PET-OMat-S (machine-learned potential) predicts that Ga substituting for In in Li2PdIn (space group F-43m) (1 in 8) has a substitution energy of -0.16 eV. DFT-PBEsol gives an O$_{\mathrm{i}}^{0}$ center in monoclinic ordered Hf$_{0.25}$Ti$_{0.75}$N (space group #12) (32 atoms per supercell) a largest shift of a host atom of 0.359 Å. Experimentally, the (110) surface of ZnS (F-43m) has an electron affinity of 3.8 eV ((110) face, photoemission ionisation energy minus band gap). DFT-r2SCAN predicts that the (110) surface of zinc-blende ZnS (space group F-43m) (3.9 Å film) has an electron affinity of 3.10 eV. WC gives a 2D sheet of ordered Mo$_{0.25}$W$_{0.75}$Se$_{2}$ an ionization energy of 5.34 eV. DFT-PBEsol gives orthorhombic Ag-Cu-Sn compound AgCu$_{2}$Sn (space group #63) a volume of 15.3 Å³/atom. DFT-PBE gives a v$_{\mathrm{Zn}}^{0}$ center in tetragonal ZnIn$_{2}$Se$_{4}$ (zinc indium selenide) (space group #82) (referenced to the elemental phases, 35 atoms per supercell, biaxial ε$_{∥}$ = -1% in (001)) (remark: doubtful: it includes the strain energy of another functional's geometry) a formation energy of 2.98 eV. DFT-r2SCAN gives a 2D sheet of S1 Se5 Sn2 Zr1 an ionization energy of 6.33 eV. DFT-PBEsol gives a (100) slab of monoclinic Ag-In compound Ag$_{2}$In$_{5}$ (space group #12) (film 5.0 angstroms in thickness) a mean distance to the nearest neighbour of 2.985 Å, a distance between the film's outermost nuclei of 4.037 Å and a shortest distance between two atoms of 2.908 Å. DFT-PBEsol predicts that SnGeO4 (space group Cmmm) has a bulk modulus of 217 GPa. r²SCAN+rVV10 gives a 2D sheet of 1T-CrTe$_{2}$ (2-layer slab) a density of states within about 0.2 eV of the Fermi level of 0.452 states/eV per atom, a spin polarisation near the Fermi level of 35.05 % and a largest spin moment on one atom of 3.066 μB. HSE06@PBE predicts that trigonal ordered AlSe$_{0.5}$S$_{0.5}$ (space group #164) has a computed smallest direct gap of 3.134 eV. DFT-r2SCAN gives a Si$_{\mathrm{Ge}}^{0}$ center in trigonal ordered Si$_{0.5}$Ge$_{0.25}$Sn$_{0.25}$ (space group #156) (36-atom supercell, elemental reference states) a formation energy of 0.05 eV. DFT (LDA) gives zircon-type YAsO4 (space group I41/amd) a computed widest gap near the Fermi level of 3.561 eV and a computed gap between filled and empty levels of 3.561 eV. rev-vdW-DF2 predicts that a 2D sheet of monoclinic Ge4 S2 Se1 Te1 (space group #6) (2-layer slab) has a computed band gap of 0.90 eV. PET-OMat-S (machine-learned potential) gives a (010) slab of orthorhombic Ag-Cu-Sn compound Ag$_{3}$CuSn$_{2}$ (space group #71) (film 6.3 angstroms in thickness) a surface energy of 0.62 J/m2. DFT-r2SCAN gives a thin (100)-oriented layer of Lu-Pd-In compound Lu$_{2}$Pd$_{2}$In (film thickness ~8 Å, plane indexed on the ordered lattice, Hf replacing the outermost Lu atoms) a computed band gap of 0.00 eV. PBEsol+D3(BJ) predicts that a 2D sheet of Janus SnSSe (number of layers: 1) (remark: doubtful) has an ionization energy of 6.17 eV. DFT (LDA) gives CoRu3Si8 (space group Pm-3m) a formation energy of -0.39 eV/atom. DFT-PBE gives a (10-11) slab of hexagonal C1 O3 Rb2 (space group #193) (film 6.1 angstroms in thickness) a surface energy of 0.19 J/m2. DFT-r2SCAN gives monoclinic ordered Pt$_{3}$Si$_{1.5}$Ge$_{0.5}$ (space group #12) (remark: doubtful: it includes the strain energy of another functional's geometry) a formation energy of -0.61 eV/atom. DFT-PBE predicts that Zn substituting for Al in In3BiAlSb3 (space group R3m) (1 in 4) has a lattice constant a of 4.633 Å, a lattice constant c of 45.87 Å, a mean distance from the doped site to its 4 nearest neighbours of 2.726 Å and a change in volume per atom of -0.514 %. DFT-PBEsol gives a H$_{\mathrm{i}}^{0}$ center in tetragonal W-Cu-Al compound W$_{2}$CuAl$_{5}$ (space group #123) (32 atoms per supercell) a density of states within about 0.4 eV of the Fermi level of 0.197 states/eV per atom. rev-vdW-DF2 gives Mo4S2Se3Te3 (space group Pm) a lattice constant a of 5.977 Å, a lattice constant b of 3.333 Å, a lattice constant c of 13.15 Å, a density of 6.774 g/cm³, a mean distance to the nearest neighbour of 2.570 Å and a β of the conventional cell of 92.20 °. HSE06@PBE gives a v$_{\mathrm{Se}}^{0}$ center (site 1 of 4) in trigonal ordered In$_{0.75}$Ga$_{0.25}$Se (space group #156) (32 atoms per supercell) a computed widest gap near the Fermi level of 0.815 eV and a computed gap between filled and empty levels of 0.815 eV.